hexagonal AuGa (P-6m2, #187); PET-OMat-S (machine-learned potential); volume per atom: 19.9 Å^3/atom; vs measured: AuGa (Pnma): volume 17.14 Å³/atom (diffraction)
tetragonal Cu$_{3}$Ru (I4/mmm, #139); DFT (PBEsol); c$_{13}$: 180.1 GPa; c$_{33}$: 251.4 GPa; c$_{44}$: 109.3 GPa; directionally averaged bare plasma frequency: 3.059 eV; intraband plasma energy for polarisation parallel to the basal plane: 2.898 eV; intraband plasma frequency ω$_{p}$ (E ∥ c): 3.358 eV
trigonal S$_{2}$Se$_{4}$TiZr$_{2}$ (P3m1, #156); r2SCAN+D3(BJ) (remark: without LO-TO splitting); ω$_{max}$(Γ): 334 cm-1
trigonal As$_{6}$Ba$_{3}$N$_{8}$O$_{6}$ (P-3, #147); DFT (LDA) (remark: doubtful: it includes the strain energy of another functional's geometry); formation energy per atom: -1.08 eV per atom